DFT results

CdCl12Cs4Ge3 in R3m, No. 160 by r2SCAN+rVV10 => net moment 0.00 μB/atom
hexagonal tripotassium bismuthide in P6_3/mmc, No. 194 by r2SCAN+rVV10 => net moment 0.00 μB/atom
hexagonal trirubidium antimonide in P6_3/mmc, No. 194 by r2SCAN with independent particles and r2SCAN's gap => electronic permittivity by independent particles 6.94, spread of the onset of absorption between polarisations 0.19 eV
IrZr2 in I4/mcm, No. 140 by r2SCAN+rVV10 => calculated band gap 0.00 eV; vs measured: band gap 0 eV (a metal, no gap)
Pb2PoSe in R-3m, No. 166 by r2SCAN meta-GGA => energy of formation -0.50 eV/atom
BaSnTe4Tl2 in I-42m, No. 121 by HSE06 hybrid DFT => calculated least direct gap 1.00 eV
Li2PPd in F-43m, No. 216 by r2SCAN meta-GGA => density 5.00 g/cm³, energy above competing phases 55 meV/atom, cohesive energy 3.34 eV/atom, states at Fermi level 0.34 per eV per atom
AlF7Ge in Imma, No. 74, temperature: 300 by r2SCAN meta-GGA => lattice thermal conductivity in its best direction at 300 K by the Boltzmann equation in r2SCAN 4.49 W/(m K), lattice thermal conductivity in r2SCAN at 300 K in the worst direction 1.62 W/(m K), ratio of the lattice thermal conductivity in r2SCAN at 300 K in the best direction to that in the worst 2.8, mean lattice thermal conductivity with one isotope of each element at 300 K by the Boltzmann equation in r2SCAN 3.44 W/(m K), mean width of the phonons, as a share of their frequency, in r2SCAN at 300 K 2.2 %, share of the lattice thermal conductivity that is tunnelling between modes at 300 K by the Boltzmann equation in r2SCAN 14 %